DFT results

Rb<sub>2</sub>AsF<sub>5</sub> (I4mm, tetragonal) was studied in DFT (LDA) (remark: doubtful), where its hole conductivity effective mass (directional harmonic mean) equals 5.176 m_e.

Cu<sub>8</sub>Ge (I4/mmm, tetragonal) was studied in hybrid DFT (HSE06), where its volume per atom equals 12.3 Å³ per atom.

GaAl3N4 (P-4m2) was studied in hybrid DFT (HSE06), where its calculated energy gap equals 4.48 eV. Experimentally, Al0.75Ga0.25N (alloy, wurtzite, P63mc) has a band gap of 5.25 eV (film, 300 K, deep-UV photoluminescence).

Within DFT-PBEsol, HfMnAuRh (F-43m, cubic) is found to have a maximum spin magnetic moment on a single atom of 3.902 μ_B.

Within PET-OMat-S (machine-learned potential), In2Al3P4Sb (R3m) (-1% biaxial strain in the (11-20) plane) is found to have a total energy per atom referenced to zero strain of 1.982 meV per atom and a mean biaxial stress (tension positive) of -1.294 GPa.

Within DFT (r2SCAN), LiSnN (P6<sub>3</sub>mc, hexagonal) is found to have a volume per atom of 15.1 Å³ per atom.

Within hybrid DFT (HSE06), Zn2SSe (P3m1) (+1.5% uniaxial strain along [0001]) is found to have a calculated energy gap of 2.58 eV.

Within PET-OMAD-S (machine-learned potential), Ge<sub>13</sub>C (I-4m2, tetragonal) is found to have a lowest zone-centre optic mode frequency (negative when imaginary) of 46.08 cm^-1.

1T-niobium(IV) telluride was studied in BEEF-vdW (remark: without LO-TO splitting), where its top zone-centre optical mode equals 254 cm^-1. In experiments on NbTe2 (monoclinic distorted 1T, C2/m), the highest zone-centre phonon is 254.1 cm⁻¹ (Raman spectroscopy).

Ba3Sc2Cu2O5Se2 (I4/mmm) (on the lattice of Ba3Sc2Cu2O5S2) was studied in hybrid DFT (HSE06), where its mean nearest-neighbour distance equals 2.320 Å and its average distance from the Se site to its 4 nearest neighbors equals 2.505 Å.

Within DFT (r2SCAN), ordered In<sub>2</sub>S<sub>0.5</sub>Se<sub>0.5</sub> (C2/m, monoclinic) (biaxially strained by -1% in the (001) plane) is found to have a first-shell Se bond distance (max.) of 2.941 Å and a strain perpendicular to the (001) plane of 1.317 %.

ordered Zn<sub>0.5</sub>Cd<sub>0.5</sub>At<sub>2</sub> (P222<sub>1</sub>, orthorhombic) (superlattice with a 2 + 2 repeat) was studied in DFT (r2SCAN), where its E<sub>form</sub> equals -0.81 eV atom⁻¹.